First-principles data

tetragonal AuGa6La [P4/mmm] | PET-OMAD-S (machine-learned potential) (remark: without LO-TO splitting) | highest zone-center phonon 248 cm-1
monoclinic N3WY [Pm] | EV93 | hole mass (harmonic mean over directions) 0.421 m_e
ZrRhSb [F-43m], +1.5% biaxial strain in the (110) plane | r²SCAN | density 8.256 g/cm³ | mean distance to the nearest neighbour 2.724 Å | shortest distance from Rh to its first shell of neighbours 2.721 Å | longest distance from Rh to its first shell of neighbours 2.766 Å | strain normal to the (110) plane -1.264 %
tetragonal CuPt2Zn [I-4m2] | r²SCAN | density 15.37 g/cm³ | mean distance to the nearest neighbour 2.686 Å | lattice constant a 3.799 Å | lattice constant c 7.772 Å | mean distance from the Cu site to its 12 nearest neighbours 2.707 Å
monoclinic BaNbO8P2 [C2/m], [100] axis strained by +2.25%, remaining dimensions unchanged | r2SCAN+rVV10 (remark: doubtful: a missing or small moment may come from starting with too little spin, or none) | density of states within about 0.4 eV of the Fermi level 0.433 states/eV per atom
CaIrGaSi [R3m] | optB88-vdW | density of states within about 0.2 eV of the Fermi level 0.500 states/eV per atom | mean Fermi velocity 6.153 10⁵ m/s
Ta2NbVS8 [Pmm2] | r2SCAN+D3(BJ) | magnetic moment 0.29 μB/atom
rhombohedral NbS2 (niobium disulphide) [R-3m], (0001) in-plane biaxial strain of -1.5% | DFT-LDA | calculated band gap 0.00 eV [expt.: unstrained NbS2 (P63/mmc): band gap = 0 eV (a metal, no gap)]
orthorhombic BaCaCdSb2 [Cmc21] | DFT-LDA (remark: doubtful: the gap is so narrow that the bands may be inverted) | electron effective mass 0.27 m_e
monoclinic CuNbO3 [C2/m], (100) in-plane biaxial strain of -1.5% | GGA-PBEsol | lowest optical phonon at the zone centre (negative if imaginary) 35.84 cm⁻¹
GaBP2 [P-4m2], -1.2% biaxial strain in the (110) plane | DFT-LDA | calculated band gap 0.16 eV
cubic CsK2P [Fm-3m] | BEEF-vdW (remark: doubtful) | hole mass (harmonic mean over directions) 0.516 m_e
Hf2WNi [P4/mmm], on the lattice of Ti2WNi | GGA-PBEsol (remark: without LO-TO splitting) | highest zone-center phonon 222 cm-1
monoclinic AgHTe [P21/m] | GGA-PBEsol | bulk modulus 28 GPa
bismuthinite (bismuth(III) sulfide) [Pnma], ε_[001] = -0.8%, uniaxial | r2SCAN+D3(BJ) | longest distance from Bi to its first shell of neighbours 3.411 Å | mean transverse strain 0.211 %
ScTaO4 [I41md] | r²SCAN | hole mass (harmonic mean over directions) 2.138 m_e
orthorhombic As2Ga3InSb2 [Amm2], 8 GPa | HSE | calculated smallest direct gap 0.555 eV
monoclinic Ge4HfNi4Ti2Zr [Pm] | r2SCAN+rVV10 | hole mass (harmonic mean over directions) 0.655 m_e | energy of mixing from HfTiNi2Ge2 and ZrTiNi2Ge2 in the R3m structure 0.233 meV/atom
La3Zr2N4 [P-3m1] | LAK | volume 17.9 Å³/atom
monoclinic C3NScSn3 [Pm], lattice parameters set to GaSn3C3N values | TASK | calculated smallest direct gap 2.463 eV
rhombohedral As2Cs2K2Zn [R-3m] | GGA-PBEsol | electron effective mass 0.25 m_e
rhombohedral BaInPtZn [R3m] | vdW-DF3-opt2 (remark: doubtful: it includes the strain energy of another functional's geometry) | formation energy -0.55 eV/atom
rhombohedral Al6O12Te [R-3] | HSEsol | elastic Debye temperature 837.4 K
YNbN2 [R-3m] | GGA-PBEsol | lowest optical phonon at the zone centre (negative if imaginary) 150.2 cm⁻¹
tetragonal CaMo2O8Sr [I-4] | PET-OMAD-S (machine-learned potential) | shear modulus (Hill average) 33.63 GPa | Young's modulus (Hill average) 87.71 GPa | highest zone-centre vibration of the computed cell 871.8 cm⁻¹ | Poisson's ratio (Hill average) 0.304 | longitudinal speed of sound in a polycrystal 5.112 km/s | transverse speed of sound in a polycrystal 2.713 km/s
monoclinic CdNa2S3SiTe [Cm] | r²SCAN (remark: doubtful) | hole mass (harmonic mean over directions) 0.992 m_e
cubic FeIr7 [Fm-3m], 15 GPa | SevenNet-l3i5 (machine-learned potential) (remark: not the ground state) | lowest optical phonon at the zone centre (negative if imaginary) 65.65 cm⁻¹
tetragonal IrRuSc2 [P4/mmm] | HSE | formation energy -1.00 eV/atom
Zr3RhNi2 [P4/mmm] | GGA-PBEsol | volume 16.3 Å³/atom
cubic AgSiY2 [Fm-3m] | DFT-LDA | density of states within about 0.2 eV of the Fermi level 0.849 states/eV per atom | mean Fermi velocity 2.594 10⁵ m/s
Sr4PbS5 [I4/mmm] | r²SCAN | volume 27.4 Å³/atom
rhombohedral GeSi2Sn2 [R-3m] | TM | density of states within about 0.2 eV of the Fermi level 0.115 states/eV per atom